DFT results

trigonal platinum ditelluride (P-3m1) by TPSS -> mean atomic volume 25.5 A^3/atom; vs observed: volume = 24.43 Å³/atom (diffraction)
tI16-B2CO, at 10 GPa by DFT (PBEsol) -> mean atomic volume 6.2 A^3/atom
monoclinic ordered LiGa0.5Al0.5SeS (C2), on the lattice of Li2InAlSe2S2 by DFT (PBEsol) -> softest optical mode frequency at q = 0 (negative if unstable) 93.82 cm⁻¹
tetragonal palladium nickel germanide PdNiGe (P4/nmm), -0.5% uniaxial strain along [001] by DFT (PBEsol) -> out-of-plane (c-axis) ρλ product 30.38 10⁻¹⁶ Ω m², strain energy 0.216 meV per atom, uniaxial stress (tension positive) -1.097 GPa
monoclinic scandium gallium nitride Sc2GaN3 (C2/m) by DFT (r2SCAN) -> mean atomic volume 10.8 A^3/atom
rhombohedral lanthanum rhodium germanide La2Rh3Ge (R-3m) by DFT (PBEsol) -> mean atomic volume 18.4 A^3/atom
zincblende cadmium sulfide, +3% shear strain between [110] and [001] by DFT (PBEsol) -> softest optical mode frequency at q = 0 (negative if unstable) 231.8 cm⁻¹, directionally averaged lattice thermal conductivity κL at room temperature 14.63 W/(m K), average κL at room temperature (isotopically pure) 15.39 W/(m K); vs observed: unstrained CdS (P63mc): thermal conductivity = 20 W/(m K) (283 K, handbook value)
monoclinic magnesium scandium copper telluride MgScCuTe3 (P21/m) by PET-OMat-S (machine-learned potential) -> mean atomic volume 25.7 A^3/atom
hexagonal lanthanum copper phosphide LaCuP (P63/mmc) by SevenNet-0 (machine-learned potential) (remark: without LO-TO splitting) -> ω_max(Γ) 217 cm⁻¹
Sn2PbSi (C2) by DFT (r2SCAN) -> mean atomic volume 32.3 A^3/atom
monoclinic AlCaGaS2Se2 (P21) by DFT (r2SCAN) -> length of lattice vector a 6.971 Å, unit cell dimension b 7.647 Å, c-axis lattice parameter 6.976 Å, theoretical density 3.473 g/cm3, mean nearest-neighbour distance 2.378 Å, lattice parameter β (conventional cell) 112.7 deg
Ba2CaZnC4O12 (Pm) by hybrid DFT (HSE06) (remark: doubtful: it includes the strain energy of another functional's geometry) -> heat of formation -2.14 eV atom⁻¹
tetragonal AsBaBe2P (I4mm) by hybrid DFT (HSE06) -> heat of formation -0.79 eV atom⁻¹
tetragonal intermetallic Ti6Mo2Cu3Ni (I4mm) by DFT-LDA -> density of states within about 0.4 eV of the Fermi energy 1.120 states/eV per atom
trigonal C5Nb2Si2Ta (P3m1) by hybrid DFT (HSE06) -> softest optical mode frequency at q = 0 (negative if unstable) 70.04 cm⁻¹
trigonal lithium chromium oxide Li2CrO2 (P-3m1) by hybrid DFT (HSE06) (remark: not the ground state) -> net spin moment 0.60 μB per atom